DFT-LDA run on rock-salt ScAs (Fm-3m) finished: volume per atom = 19 Å3/atom [experimental value: volume = 20.39 Å³/atom (diffraction)]
r2SCAN meta-GGA run on RuCu2Al (P-3m1) finished: volume per atom = 13 Å3/atom
r2SCAN meta-GGA run on Ni2AgSi (Fm-3m) finished: volume per atom = 12 Å3/atom
DFT (PBEsol) run on GaBAs₂ (P4̄m2), +1% isotropic strain within the (001) plane finished: volume per atom = 18 Å3/atom
DFT (PBEsol) run on rock-salt calcium sulphide finished: volume per atom = 22 Å3/atom [experimental value: volume = 23.03 Å³/atom (diffraction)]
DFT (PBE) run on ferroelectric LiNbO3 (R3c) finished: volume per atom = 11 Å3/atom [experimental value: volume = 10.55 Å³/atom (diffraction)]
DFT (PBEsol) run on B1 cadmium(II) oxide finished: volume per atom = 13 Å3/atom [experimental value: volume = 12.94 Å³/atom (diffraction)]
DFT (PBEsol) run on NbMo (P4/nmm), 4 + 4 superlattice finished: volume per atom = 16 Å3/atom
Stillinger-Weber (force field) run on wurtzite ZnS (P63mc), -0.5% uniaxial strain along [0001] finished: volume per atom = 20 Å3/atom [experimental value: unstrained ZnS (P63mc): volume = 19.81 Å³/atom (diffraction)]
DFT-LDA run on full-Heusler HfNi2Sn (Fm-3m) finished: volume per atom = 14 Å3/atom [experimental value: volume = 15.19 Å³/atom (diffraction)]
PET-OMat-S (machine-learned potential) run on half-Heusler AlLiSi finished: volume per atom = 17 Å3/atom [experimental value: volume = 17.38 Å³/atom (diffraction)]
PET-OMAD-S (machine-learned potential) run on B1 niobium monocarbide finished: volume per atom = 11 Å3/atom [experimental value: volume = 11.16 Å³/atom (diffraction)]